Calculated properties

formula; space group; system; method; remark; result; experiment
Au2Bi2PNCl2; R3m; at 4.5 GPa; vdW-DF-C09; -; average volume per atom 21.4 A^3/atom; -
PbGeC2; P-4m2, no. 115; -2% strain applied along the [110] axis; PBEsol; -; "E_strain 3.030 meV atom⁻¹; longitudinal stress in uniaxial tension (+) or compression (−) -3.156 GPa"; -
Ga2NP; Cm, no. 8; -; PBE; doubtful: it includes the strain energy of another functional's geometry; E_f -0.21 eV/atom; -
hexagonal close-packed elemental lithium; -; -; PBE+D3; -; min. optical phonon freq. at Γ (imag. as negative) 126.7 cm-1; -
anatase HfO2; I41/amd; +1% biaxial strain in the (001) plane, other dimensions held; LDA; doubtful; harmonic average of the effective mass of holes over crystal directions 1.063 m₀; -
SnBi; Fm-3m, no. 225; -; RPBE; -; average volume per atom 33.2 A^3/atom; -
Ni7PdSi8; Pm, no. 6; -; MACE-MPA-0 (machine-learned potential); without LO-TO splitting; highest Γ-point phonon frequency 386 cm-1; -
alpha-quartz silicon(IV) oxide; P3221, no. 154; +0.5% equibiaxial strain in (0001); LAK; -; average electron effective mass 0.49 m₀; SiO2 (amorphous): electron mass = 0.5 m_e (film, tunnelling effective mass, thermally grown thin oxide, Fowler-Nordheim tunnelling)
FeSi; P63/mmc; started as NiAs type; HSE06; doubtful; max. atomic spin moment m_s 2.154 μ_B; -
CoSrTeO2; P4/mmm, no. 123; -; PBEsol; -; max. atomic spin moment m_s 1.957 μ_B; -
CsCl-type CsAu; Pm-3m; -; PBE+D3(BJ); -; average volume per atom 34.8 A^3/atom; volume = 38.71 Å³/atom (diffraction)
AlInSb2; P-4m2, no. 115; uniaxial [001] strain of +2.4%, laterally clamped; r2SCAN; -; "harmonic average of the effective mass of holes over crystal directions 0.106 m₀; E_strain 4.194 meV atom⁻¹; longitudinal stress in uniaxial tension (+) or compression (−) 1.725 GPa"; -
Cu2ThGe2; I4/mmm, no. 139; -; PET-OMat-S (machine-learned potential); without LO-TO splitting; highest Γ-point phonon frequency 240 cm-1; -
SnSi2CGe2; Imm2, no. 44; +3.6% equibiaxial strain in (100); PBE; -; "DOS within ~0.2 eV of E_F 0.043 states/eV per atom; E_strain 30.56 meV atom⁻¹; avg. in-plane stress (+ = tension) 6.574 GPa"; -
NiFeB2; Pmn21, no. 31; -1% equibiaxial strain in (001); PBEsol; doubtful; DOS within ~0.2 eV of E_F 0.274 states/eV per atom; -
Si4Ge3Sn; Pm, no. 6; +2% biaxial strain parallel to (001), zero out-of-plane strain; PBEsol; -; avg. in-plane stress (+ = tension) 3.448 GPa; -
LuYLa2O6; P3m1, no. 156; -; PBE; doubtful; harmonic average of the effective mass of holes over crystal directions 4.243 m₀; -
TiCO4; Cmmm, no. 65; -; PBEsol; -; E_f -1.08 eV/atom; -
Mn2STe; P-6m2, no. 187; shear strain of +3.6% between the [11-20] and [0001] directions; LDA; doubtful; DOS within ~0.2 eV of E_F 0.242 states/eV per atom; -
CuBa2HgO4; P4/mmm, no. 123; -3% equibiaxial strain in (001); LDA; -; "DOS within ~0.2 eV of E_F 0.143 states/eV per atom; E_strain 19.82 meV atom⁻¹; avg. in-plane stress (+ = tension) -6.293 GPa"; -
CoPdOS; R3m, no. 160; -2% equibiaxial strain in (11-20); PBEsol; -; "unit-cell edge length a 2.988 Å; unit-cell parameter c 18.69 Å; crystallographic density D_x 7.206 g/cm³; nearest-neighbor distance averaged over all atoms 1.990 Å; min. O–1NN distance 1.952 Å; maximum first-shell bond length around oxygen 1.994 Å"; -
GeSiO4; P2, no. 3; -; r2SCAN; -; average volume per atom 13.1 A^3/atom; -
VTiLa2O6; Fm-3m, no. 225; -; PET-OMat-S (machine-learned potential); -; "speed of sound (longitudinal, polycrystalline) 6.423 km/s; speed of sound (shear waves, polycrystal) 3.131 km/s; Debye temperature from elastic constants 451.3 K"; -
Co6NbTa; P4/mmm, no. 123; -; LDA; doubtful; DOS within ~0.2 eV of E_F 0.976 states/eV per atom; -
M'-type yttrium orthotantalate; -; relaxed from P2/c; PBEsol; -; computed band-gap energy 3.97 eV; optical gap = 5.1 eV (at an unstated temperature, from absorption and luminescence, on a powder)
GaZnHgAs2; P2/m, no. 10; -; PBEsol; -; DOS within ~0.2 eV of E_F 0.350 states/eV per atom; -
Cd6S2Se3Te; P3m1; -; PBE0+D3(BJ); -; computed band-gap energy 1.48 eV; -
SnSi3O8; P-4, no. 81; -; mBJ; doubtful; harmonic average of the effective mass of holes over crystal directions 7.001 m₀; -
InScLa2O6; P21/c, no. 14; -; MACE-MPA-0 (machine-learned potential); -; "G_H 67.17 GPa; VRH-averaged elastic modulus E 175.3 GPa"; -
InVC2; P3m1; +2% uniaxial strain along [0001], other dimensions held; PBE; doubtful; DOS within ~0.2 eV of E_F 0.358 states/eV per atom; -
GeSO3; P21/m; -; LDA; doubtful: it relaxed to a cell whose proportions differ from the given one's by over 8%; average volume per atom 12.3 A^3/atom; -
GaIn2P2Sb; P3m1, no. 156; -; PET-MAD-S 1.6+D3(BJ) (machine-learned potential); -; "G_H 28.99 GPa; VRH-averaged elastic modulus E 75.08 GPa; C11 103.0 GPa; C12 41.10 GPa; C13 34.78 GPa; C33 122.2 GPa"; -